When GaSe (R3m) is measured, the band gap is 3.0 eV (film, doped, 2 layers, 77 K, Scanning tunnelling spectroscopy). Calculations on a nanosheet of 3R-GaSe (1-layer-thick film) with HSE06@PBE yield a calculated E_gap of 2.9 eV.

Calculations on a (112̄0) slab of wurtzite Si₀.₅Ge₀.₅ (P6₃mc, #186) (hydrogen-terminated film, 7.9 Å thick) with HSE06@PBE yield an IP of 5.1 eV.

Calculations on TiSi₂O₆ (C2, #5) with DFT-PBEsol yield a V/N of 15 Å3/atom.

With DFT-PBEsol, we obtain for a (101̄0) slab of 4H-SiC (hydrogen-terminated film, 8.0 Å thick) a surface energy referenced to the bulk and molecular H₂ of -0.005 J/m2.

With DFT-PBEsol, we obtain for S on the Se site in SnGe₂SeTe₂ (P3m1, #156) (1 out of 4) a lattice parameter a of 4.153 angstrom, a c of 10.50 angstrom, an avg. dopant–NN distance (6 neighbors) of 2.872 angstrom and a relative change in mean atomic volume of -0.760 %.

With RPBE, we obtain for a neutral Nb interstitial in Y₂TaNbO₈ (C2, #5) (supercell of 24 atoms) a net spin magnetization integrated over the cell of 1 μB and a maximum site-projected spin moment of 0.290 μB.

Experiment gives LiNbO3 (R3c) a smallest direct gap of 3.8 eV (single crystal, optical absorption). Calculations on ilmenite-type LiNbO₃ with HSE06@PBE yield a calculated lowest direct band-gap energy E_dir of 5.927 eV.

With DFT-PBEsol, we obtain for a (112̄0) slab of ScInAlN₃ (P3m1, #156) (d_slab = 7.8 Å) an IP of 4.1 eV.